Simulation summary

According to DFT (r2SCAN), monoclinic Al<sub>6</sub>Sb<sub>5</sub>As (space group No. 8) has a cell volume per atom of 28.3 Å^3/atom.

According to DFT (PBEsol), monoclinic Ca<sub>2</sub>Au<sub>2</sub>Ga<sub>3</sub>Al (space group No. 8) has a cell volume per atom of 19.4 Å^3/atom.

According to BEEF-vdW, BiP (space group Pnma) (at 0.5 GPa) has a cell volume per atom of 25.3 Å^3/atom.

According to DFT (r2SCAN), Rb2AgLaCl6 (space group Fm-3m) has a cell volume per atom of 32.4 Å^3/atom.

At the PET-OMat-S (machine-learned potential) level, Pb2CaNBi (space group P4/mmm) shows a cell volume per atom of 26.0 Å^3/atom.

At the EAM (force field) level, FePtPd14 (space group Amm2) shows a cell volume per atom of 14.6 Å^3/atom.

According to DFT (PBEsol), orthorhombic palladium monogermanide has a cell volume per atom of 15.8 Å^3/atom. When PdGe (Pnma) is measured, the volume is 15.75 Å³/atom (diffraction).

At the DFT (r2SCAN) level, rhombohedral Hg<sub>2</sub>Mg<sub>3</sub>SSe<sub>4</sub> (space group No. 160) shows a cell volume per atom of 26.8 Å^3/atom.

According to hybrid DFT (HSE06), orthorhombic zinc silicon diphosphide (ZnSiP<sub>2</sub>) (space group No. 33) (uniaxial [100] strain of +1.5%) has a cell volume per atom of 19.2 Å^3/atom.

At the DFT (r2SCAN) level, tetragonal Co<sub>6</sub>ZnGe (space group No. 123) (FM spin arrangement) shows a cell volume per atom of 11.4 Å^3/atom.

At the hybrid DFT (HSE06) level, monoclinic YCuSTe (space group No. 14) shows a cell volume per atom of 21.6 Å^3/atom.

According to DFT (PBEsol), tetragonal Ba<sub>2</sub>HgMoO<sub>6</sub> (space group No. 87) has a cell volume per atom of 14.7 Å^3/atom.